Relaxed structures from a DFT study of GaSb (F-43m) with Mg on 3.12% of the Ga sites (5.5×10²⁰ cm⁻³); periodic array of neutral dopants, at the undoped r2SCAN+rVV10 lattice

They can include metastable forms, forms that only their symmetry keeps from distorting, and reference structures, such as a clean host or a free molecule. Many lattices were held, and may come from another functional.

A doped cell (31 Ga, 1 Mg and 32 Sb atoms), relaxed in r2SCAN on the undoped crystal's lattice:
64
Lattice="12.2093 0 0 0 12.2093 0 0 0 12.2093" pbc="T T T"
Ga 3.059 3.062 0.025
Ga 6.1 6.108 0.001
Ga 9.145 9.149 0.026
Sb 7.638 1.526 1.519
Sb 4.59 4.591 1.526
Sb 10.681 4.569 1.519
Sb 1.522 7.64 1.523
Sb 7.616 7.619 1.527
Sb 4.567 10.688 1.523
Sb 1.567 1.57 1.571
Sb 10.638 10.639 1.57
Ga 6.108 3.049 3.047
Ga 3.047 6.109 3.046
Ga 9.161 6.102 3.045
Ga 6.098 9.163 3.046
Ga 3.061 0.027 3.062
Ga 0.02 3.064 3.059
Ga 12.183 9.146 3.062
Ga 9.142 12.185 3.058
Sb 4.591 1.529 4.59
Sb 10.681 1.525 4.565
Sb 1.527 4.59 4.587
Sb 7.632 4.578 4.574
Sb 4.574 7.634 4.575
Sb 10.68 7.618 4.591
Sb 1.523 10.685 4.567
Sb 7.617 10.681 4.59
Ga 12.206 0.001 6.1
Ga 3.046 3.048 6.107
Ga 9.161 3.049 6.1
Ga 0.003 6.106 6.1
Ga 6.104 6.106 6.101
Ga 3.046 9.163 6.101
Ga 9.161 9.163 6.108
Ga 6.103 12.208 6.102
Sb 1.518 1.526 7.638
Sb 7.616 1.527 7.614
Sb 4.576 4.578 7.63
Sb 10.682 4.595 7.613
Sb 1.527 7.618 7.618
Sb 7.63 7.635 7.631
Sb 4.59 10.684 7.617
Sb 10.685 10.688 7.639
Ga 9.145 0.027 9.145
Ga 12.179 3.065 9.145
Ga 0.023 9.147 9.146
Ga 3.059 12.188 9.144
Ga 6.1 3.048 9.158
Ga 3.047 6.1 9.161
Ga 9.16 6.109 9.158
Ga 6.105 9.163 9.162
Sb 10.635 1.572 10.637
Sb 1.57 10.64 10.636
Sb 4.566 1.526 10.683
Sb 1.521 4.569 10.685
Sb 7.612 4.597 10.679
Sb 4.588 7.62 10.682
Sb 10.681 7.642 10.684
Sb 7.639 10.687 10.685
Ga 6.101 0.002 12.206
Mg 12.207 0 12.207
Ga 9.141 3.066 12.178
Ga 12.207 6.106 12.207
Ga 3.059 9.149 12.185
